[r2SCAN+U] KNa2Ni3O6 [C2/m]: V/N = 10.5 Å³ per atom
[r2SCAN+U] NaV2Cl6 [R3]: V/N = 22.5 Å³ per atom
[r2SCAN+rVV10] ordered CuI0.25Br0.5Cl0.25 [P-42m]: V/N = 22.4 Å³ per atom
[evGW0 from PBE] Rb2SnBr5Cl [I4mm]: minimum direct band gap (evGW0) = 3.49 eV
[HSE] α-ThSiO4: net magnetization = 0.00 μB per atom
[r²SCAN] Ba4ScWReO12 [R3m]: bulk modulus = 114 GPa
[r2SCAN+U+rVV10] spinel Co2TiO4 [Fd-3m]: maximum local moment m_max = 2.61 Bohr magnetons, J_s = 0.94 T, FM stabilisation energy against the most favourable competing order = 3 meV per magnetic atom; vs experimental value: Co2TiO4 (alloy, Fd-3m): ordered moment = 2.11 μB (for Co, 1.6 K, neutron powder diffraction)
[r²SCAN] Ba2TaMoO6 [R-3m]: net magnetization = 0.00 μB per atom
[r²SCAN] PbFCl-type CaHCl [P4/nmm]: net magnetization = 0.00 μB per atom
[r²SCAN] TaV6Ir [Pm-3]: G = 77 GPa, elastic modulus (E) = 207 GPa
[r²SCAN] ordered Rb0.5Na0.5CoO2 [I-4]: density ρ = 4.18 g/cm³, energy above the convex hull of competing phases = 118 meV/atom, cohesive energy E_c = 4.22 eV per atom
[HSE06+D3] NiS4 [P2/m]: V/N = 16.8 Å³ per atom
[GGA-PBE] PbGeTeS [Pmn2_1]: heat of formation = -0.30 eV per atom
[r²SCAN] LiCoPd2 [Fm-3m]: V/N = 13.3 Å³ per atom
[r2SCAN+U+rVV10] NaMn(OH)4 [P-1] (remark: the magnetic order is undecided): maximum local moment m_max = 3.38 Bohr magnetons, J_s = 0.52 T, FM stabilisation energy against the most favourable competing order = 0.0 meV per magnetic atom
[GGA-PBE] Hf3Ir2Pt13Sn2 [P2/m]: theoretical energy band gap = 0.00 eV